(115) Al3 Au1 Ir5 Zr1 surface (P4/mmm) by r²SCAN → surface energy 2.19 J/m2
HfO2: monoclinic HfO2 with 1 Ti and 2 H added, and 1 Hf removed, structure e0593f by PBEsol → energy from the start -0.23 eV
K1 O3 Ta1 (Pm-3m) by r²SCAN+rVV10 → density 7.05 g/cm³, energy above competing phases -96 meV/atom, cohesive energy 6.55 eV/atom; vs measured: density 7.015 g/cm³ (cubic, single crystal)
brucite-type Zn(OH)2 by r²SCAN+U, scaled to measurement → energy of Mn²⁺'s emission from r2SCAN+U 1.64 eV
GaHfTe (P4/nmm) by r²SCAN+rVV10 → volume 21.1 Å³/atom
Ag3 Bi5 I12 (R3) by r²SCAN → formation energy -0.39 eV/atom
Cu1 F3 Zn1 (R-3c) by r²SCAN → volume 11.4 Å³/atom
Be3 Ca1 Ru2 (P6/mmm) by r²SCAN → density 5.52 g/cm³, energy above competing phases 184 meV/atom, cohesive energy 4.51 eV/atom, states at Fermi level 0.30 per eV per atom
Al1 O8 S2 Tl1 (P-3) by r²SCAN (remark: without LO-TO splitting) → highest zone-center phonon frequency 1276 cm-1
Te3 Th1 (P21/m) by rev-vdW-DF2 → density 7.26 g/cm³, energy above competing phases -4 meV/atom; vs measured: density 7.44 g/cm³ (ZrSe3 type, monoclinic, X-ray density, X-ray diffraction)
PtCu3 (Pm-3m) by r²SCAN+rVV10 → density 12.97 g/cm³, energy above competing phases -21 meV/atom, cohesive energy 4.78 eV/atom, states at Fermi level 0.40 per eV per atom
ordered Hg0.5Zn0.5Se0.5S0.5 (P3m1) by DD-RSH-CAM with spin-orbit coupling → theoretical band gap 1.58 eV
(210) Au2 Cu1 Zr1 surface (Fm-3m) by r²SCAN → work function 4.40 eV
(001) Te3 Zr1 surface (P21/m) by GGA-PBE → surface energy 0.02 J/m2
Ba1 F4 Mg1 (Cmc21) by r²SCAN → volume 14.5 Å³/atom; vs measured: volume 14.43 Å³/atom (10 K, diffraction)
Ca3PN (Pnma) by r²SCAN+rVV10 → theoretical band gap 1.51 eV